How well do first-principles methods describe Yb2Te2S2O13 (P-1)?

Volume
- expt.: 14.51 Å³/atom (298 K, diffraction)
- calculated, r2SCAN: 14.62 Å³/atom